Al4InSb5 (I-4, tetragonal), carriers: electrons by PBEsol, with the gap widened to HSE06's => electronic permittivity with the gap widened to HSE06's 10.9, static permittivity with the gap widened to HSE06's 12.4
ReTiGe (P-62m, hexagonal) by r2SCAN => bulk modulus 222 GPa
Ga2HgTe2 (P-6m2, hexagonal) by HSE06 => calculated least direct gap 1.50 eV
HgAsP (P41212, tetragonal) by HSE06 => volume 25 Å³/atom
GeNBr(010) slab (Pca21, orthorhombic) by r2SCAN => surface energy 0.0 J/m2
RuLa3N4F (I4/mcm, tetragonal) by r2SCAN+rVV10 => energy of formation -1.6 eV/atom
Ge5Si (C2221, orthorhombic) by r2SCAN, on the structure from r2SCANh, of the electrons alone, at long wavelengths => refractive index in r2SCAN 4.862, birefringence in r2SCAN 0.517
NiSrBN (P4/nmm, tetragonal) by r2SCAN => volume 13 Å³/atom
TiSc4O8 (Amm2, orthorhombic) by r2SCAN => volume 13 Å³/atom
NaGaSe2 (I4/mcm) by r2SCAN+rVV10 => density 4.61 g/cm³, cohesive energy 3.39 eV/atom
TaCsS3 (P63/mmc, hexagonal) by r2SCAN+rVV10 => volume 27 Å³/atom
In2MgP4 (I-42d, tetragonal), temperature: 300, grain: 20, mass of: In, mass: 31.0 by Boltzmann equation in r2SCAN+rVV10, with In's mass set to 31 => mean lattice thermal conductivity at 300 K by the Boltzmann equation in r2SCAN, with one element's mass changed 8.71 W/(m K), lattice thermal conductivity in its best direction at 300 K by the Boltzmann equation in r2SCAN, with one element's mass changed 10.31 W/(m K), lattice thermal conductivity in its worst direction at 300 K by the Boltzmann equation in r2SCAN, with one element's mass changed 7.90 W/(m K), ratio of the best direction's lattice thermal conductivity to the worst's at 300 K by the Boltzmann equation in r2SCAN, with one element's mass changed 1.30, mean lattice thermal conductivity with one isotope of each element at 300 K by the Boltzmann equation in r2SCAN, with one element's mass changed 8.74 W/(m K), mean width of the phonons, as a share of their frequency, at 300 K by the Boltzmann equation in r2SCAN, with one element's mass changed 1.17 %
AlGe2P (R3m, rhombohedral), temperature: 300 by Boltzmann equation in the hybrid HSE06 => mean lattice thermal conductivity in HSE06 at 300 K 49.3 W/(m K), lattice thermal conductivity in its worst direction at 300 K by the Boltzmann equation in HSE06 36.83 W/(m K), ratio of the best direction's lattice thermal conductivity to the worst's at 300 K by the Boltzmann equation in HSE06 1.51, mean width of the phonons, as a share of their frequency, at 300 K by the Boltzmann equation in HSE06 0.35 %, share of the lattice thermal conductivity that is tunnelling between modes at 300 K by the Boltzmann equation in HSE06 0.17 %
BaNb2Si4O14 (Cmm2) by r2SCAN => shear modulus 57 GPa, Young's modulus 146 GPa
BeAlAsTe (R3m) by r2SCAN => energy of formation -0.5 eV/atom
TaTiNdO6 (Pna21, orthorhombic) by r2SCANh (remark: 4f levels left out) => calculated least direct gap 4.47 eV, calculated band gap with spin-orbit coupling 4.45 eV
Ga3Rh3Ge4 (Im-3m, cubic) by r2SCAN => ratio of the second-greatest to the greatest of the three principal plasma energies 1, share of sunlight that a flat surface absorbs 45 %, transmittance of daylight through a film 10 nm thick 31 %, plasmonic quality −ε1/ε2 at 633 nm 0.00, reflectance at 633 nm 46 %, contrast of the reflectance between polarisations at 633 nm 0 points
orthorhombic InS by r2SCAN+rVV10 => volume 24 Å³/atom; vs experimental value: volume 23.29 Å³/atom (diffraction)
Mg3Na6As4S12 (F-43c, cubic), NM calculation by HSE06 => volume 31 Å³/atom
CoReTb (P3m1, trigonal) by r2SCAN (remark: 4f moments left out) => net moment 0.0 μB/atom
Sn3Bi4Te4 (R-3m, rhombohedral) by r2SCAN+rVV10 => bulk modulus 37 GPa
bixbyite Al2O3 (Ia-3) by HSE06 => calculated band gap 7.3 eV; vs experimental value: Al2O3 (R-3c): band gap 8.8 eV
MgSc4B4ON2 (R-3m, rhombohedral), NM calculation by r2SCAN => energy of formation -1.6 eV/atom
RuFeTi2 (Fm-3m, cubic), spin-orbit: if heavy by r2SCAN => phonon-limited resistivity at 300 K along the best direction in r2SCAN, with any correction for spin-orbit coupling 6.42 μΩ cm, ratio of the highest to the lowest resistivity by direction in r2SCAN, with any correction for spin-orbit coupling 1.00, phonon-limited resistivity at 77 K by Ziman's formula in r2SCAN, with any correction for spin-orbit coupling 0.54 μΩ cm, rise of the phonon-limited resistivity with temperature at 300 K in r2SCAN, with any correction for spin-orbit coupling 0.403 % per K, Drude lifetime of the electrons at 300 K 45.8 fs, plasma energy in r2SCAN 4.08 eV